Simulation summary

| crystal | space group | system | observed | theory | remark | result |
|---|---|---|---|---|---|---|
| AlAu4Ag2Sr2 | I4/mmm | 197Au Mössbauer spectroscopy | - | DFT-r2SCAN | - | quadrupolar splitting for Au -1.80 mm/s; Vzz(Au) -17.0 ×10²¹ V/m²; asymmetry parameter of the electric field gradient at Au 0.04 |
| NiHg2Tl2Cl8 | C2/m | - | - | r2SCAN+U+rVV10 | - | m*_DOS (electrons) 12 m_0; conduction-band effective DOS at room temperature 9.9e+20 cm⁻³; splitting between the lowest CB and the next like-spin CB 0.19 eV; effective mass of a hole (m*h) 5.1 m_0; hole density-of-states effective mass 7.8 m_0; hole effective density of states (Nv) at room temperature 5.4e+20 cm⁻³ |
| Al3CuP2Se2 | P-4m2 | - | - | DFT-r2SCAN | signs depend on the cell's orientation | electronic contribution to the Pockels coefficient r51 -0.30 pm/V; electronic contribution to the Pockels coefficient r13 -0.32 pm/V |
| Pm-3n Mo3Ga(100) on C2/c Bi2Se3O10(100) | - | - | - | r2SCAN+rVV10 with HSE06 band edges | this method failed a lab check: a barrier's change between two metals on one substrate | Schottky barrier height for electrons 1.37 eV |
| RhMnCa2O6 | C2/m | - | - | DFT-r2SCAN | - | spin-wave stiffness 224 meV Å²; exchange stiffness constant 3.3 pJ/m |
| P3121 Te(10-10) on I4mm Pb2ZrTiO6(110) [perovskite (100)] | - | - | - | r2SCAN+rVV10 | - | interface dipole Δ 0.08 eV |
| CeBa2KF8 | I-4m2 | - | - | DFT-HSE06 | - | calculated E_gap 4.78 eV |
| SnAg8Se6 | Pmn21 | structure relaxed at the r²SCAN level | band gap 0.83 eV (optical absorption edge) | G0W0 from HSE06 | it relaxed far from the starting structure | calculated minimum direct band gap 1.14 eV |